First-principles data

W₂Mo (space group C2/m), (110) facet, 9.0 Å slab by r²SCAN+rVV10 (remark: doubtful: it includes the strain energy of another functional's geometry) => surface energy 4.2 J m⁻²
WTe₂, Bi_{W} center in a sheet, -0.75% in-plane biaxial strain, 8.33% Bi doping by revPBE => workfunction 4.2 eV
BiInO3 (space group R32), Zn substituting for In, 25% Zn by PBEsol => cell parameter a 5.734 angstrom, unit-cell parameter c 14.98 angstrom, mean dopant-site bond length (CN = 6) 2.192 angstrom, per-atom volume change ΔV/V_0 -2.846 %
In₄P₂AsSb (space group Cm), (010) facet, 10.9 Å slab by PBEsol => calculated VBM–CBM gap 0.7 eV
layered perovskite LiLaTiO₄ by HSE06+D3(BJ)-ATM => calculated VBM–CBM gap 3.9 eV
2H-WSe₂ by rev-vdW-DF2 => cell parameter a 3.302 angstrom, unit-cell parameter c 13.09 angstrom; vs experiment: a = 3.282, c = 12.96 Å (2H hexagonal, quoted from earlier work)
HfCd (space group P4/nmm), (110) facet, 8.6 Å slab by r²SCAN+D3(BJ) => workfunction 3.8 eV
γ-Ni by MACE-MPA-0 (machine-learned potential) => bulk modulus B_0 216 GPa; vs experiment: bulk modulus 187.6 GPa (0 K)
LaTiGe₂ (space group Cmcm) by PBEsol => average volume per atom 21 Å^3/atom
rhombohedral Al4C3 (space group R-3m) by HSE06 => calculated minimum direct energy gap 2.938 eV
HfTiO₄ (space group I-4m2), (100) facet, 5.8 Å slab by PET-OMat-S (machine-learned potential) => surface energy 0.8 J m⁻²
ZnTe (space group F-43m), (110) facet, 17.5 Å slab by r²SCAN => mean distance to the closest neighbouring atom 2.619 angstrom, slab thickness d between the centres of the outermost atoms 15.52 angstrom, minimum interatomic distance 2.584 angstrom
Mg2Zn2Br7Cl, sheet by PBEsol => mean distance to the closest neighbouring atom 2.574 angstrom, separation of the outermost nuclei along the surface normal 3.022 angstrom, cell parameter a 7.485 angstrom, unit-cell edge length b 12.94 angstrom, mean bond length at the Br site for 3-fold coordination 2.630 angstrom, mean bond length at the Cl site for 3-fold coordination 2.505 angstrom
Zr4Pd2O (space group Fd-3m), neutral H interstitial, 28-atom cell by PBEsol => mean density of states in a window of roughly ±0.4 eV centred on E_F 0.941 states/eV per atom
Sr₂ZrTiO₆ (space group P4mm) by PBEsol => low-frequency dielectric constant 60
ScAlN₂ (space group Pmmn), (010) facet, 4.4 Å slab by r²SCAN => calculated minimum direct energy gap 1.974 eV
Ti2CN (space group R-3m), neutral N vacancy, 28-atom cell, from the pure elements by LDA (remark: doubtful: it includes the strain energy of another functional's geometry) => formation energy E_f 3.1 eV
NaCl-type ScSb, (001) facet, 17.6 Å slab by PBE => workfunction 4.3 eV
WS₂ (space group P6₃/mmc) by LDA => calculated VBM–CBM gap 0.7 eV; vs experiment: band gap 1.49 eV (scanning tunnelling spectroscopy)
La₃AgAu₃Sn₄ (space group Cm) by PET-MAD-S 1.6 (machine-learned potential) => average volume per atom 25 Å^3/atom
Ni2AuSn (space group Fm-3m), (110) surface, 6.5 Å film by PBEsol => surface energy 1.3 J m⁻²
KTiSe₂ (space group R3m), (11-20) facet, 5.6 Å slab by PBE => workfunction 3.2 eV
HfPtS₄ (space group C2/m), two-dimensional (2D) nanosheet, number of layers: 1 by PET-OMat-S+D3(BJ) (machine-learned potential) => cleavage energy 0.4 J m⁻²
BeZnTa₆Ga₂ (space group Amm2) by PET-OMat-S (machine-learned potential) => Voigt–Reuss–Hill shear modulus 92.09 GPa, aggregate Young's modulus Y (VRH) 234.4 GPa, frequency of the highest optical mode at Γ in the computed cell 552.8 cm^-1, mixing energy relative to BeTa₃Ga and ZnTa₃Ga in the C2/m structure 3.038 meV per atom, Poisson's ratio (Hill) 0.273, speed of sound (longitudinal, polycrystalline) 4.695 km s⁻¹